BEEF-vdW run on Mg2In2S3Te2 (space group P-3m1) finished: electron band mass = 0.35 m0
PBEsol run on VGaS2 (space group R-3m) finished: volume = 17 Å³ per atom
HSEsol run on CrMnSb2O8 (space group Cmmm) finished: magnetic moment per atom = 0.6 Bohr magnetons per atom
SevenNet-0+D3(BJ) (machine-learned potential) run on TiAs2O6F2 (space group P-3m1) finished: volume = 15 Å³ per atom
PBEsol run on V7Cu (space group I4/mmm) finished: volume = 13 Å³ per atom
rMS-RPBEl run on Nb4W2PtCu (space group R-3m) finished: calculated VBM–CBM gap = 0.0 eV
LDA run on Fe3CoPdMn (space group P3m1), P = 20 GPa finished: electronic density of states near the Fermi level (within about 0.2 eV) = 1.509 states/eV per atom, spin polarisation near the Fermi level = -3.66 %, maximum site-projected spin moment = 2.362 μB
vdW-DF2 run on CrIn2Se2S2 (space group Imma), AFM stacking of FM (110) layers finished: magnetic moment per atom = 0.0 Bohr magnetons per atom
LDA run on AlB2-type chromium diboride (space group P6/mmm), (0001) in-plane biaxial strain of +3% finished: volume = 7 Å³ per atom; vs measured: unstrained CrB2 (P6/mmm): volume 7.82 Å³/atom (diffraction)
PBEsol run on Rb3VSeTe3 (space group R3m) finished: orientationally averaged effective hole mass (harmonic average) = 0.726 m0, c11 = 15.95 GPa, c12 = 10.80 GPa, c13 = 9.85 GPa, c33 = 24.28 GPa
HSE06 run on PbMgZnSe3 (space group P3m1), in the PbCdZnSe3 lattice finished: average nearest-neighbor distance = 2.632 Å, average Mg-site bond length (4 nearest neighbors) = 2.592 Å
HSE06 run on CaTiGe2O7 (space group C2) finished: calculated minimum direct energy gap = 5.027 eV